VCSi in Fdd2, at 1.5 GPa
functional: AM05
calculated bandgap energy: 0.00 eV

CaZn3O4 in Pmm2
functional: GGA-PBEsol
remark: doubtful: it relaxed to a cell whose proportions differ from the given one's by over 8%
harmonic average of the effective mass of holes over crystal directions: 4.142 m_e
energy per atom referenced to the I-42m atomic arrangement: 12.34 meV atom⁻¹

24R-carborundum in R3m, +1% biaxial strain in the (0001) plane, other dimensions held
functional: GGA-PBEsol
CBM effective mass: 0.43 m_e
measured: unstrained SiC (α, wurtzite, P63mc): electron mass = 0.6 m_e

AlGaInP3 in P3m1, +2% biaxial strain in the (0001) plane, other dimensions held
functional: HSE06@PBE
calculated Eg (direct): 1.725 eV

GeF2 in P212121
functional: r2SCAN+rVV10
cell parameter along the b axis: 5.104 Å
mass density: 4.114 g/cm³
measured: a = 4.682, b = 5.158, c = 8.312 Å (diffraction, on the paper's own axes), density = 3.64 g/cm³ (orthorhombic, 298 K)

Al2Ga2InAs5 in I-4m2, +1% biaxial strain in the (001) plane
functional: GGA-PBEsol
out-of-plane strain ε⊥ for the (001) orientation: -1.002 %

PbHgAuSb2 in Cm
functional: GGA-PBEsol
density of states within about 0.2 eV of the Fermi energy: 0.391 states/eV per atom

Zn2MgO3 in Cm, Cm order with 39% unlike pairs
functional: GGA-PBEsol
total energy minus that of the Cm configuration in which 50% of pairs are unlike: 1.421 meV atom⁻¹

ordered Ge0.5Si0.5O2 in P-6m2
functional: HSE
calculated bandgap energy: 6.33 eV

TiO2 (titanium(IV) oxide) in Fd-3m, +1.2% biaxial strain in the (001) plane
functional: GGA-PBEsol
calculated bandgap energy: 3.23 eV
measured: unstrained TiO2 (anatase, I41/amd): band gap = 3.2 eV (bulk value)

AlB2-type hafnium diboride, at 12 GPa
functional: PBE+SOC
density of states within about 0.2 eV of the Fermi energy: 0.096 states/eV per atom

BaAl2ZrO6 in R32
functional: SevenNet-0 (machine-learned potential)
remark: without LO-TO splitting
highest Γ-point phonon frequency: 755 cm-1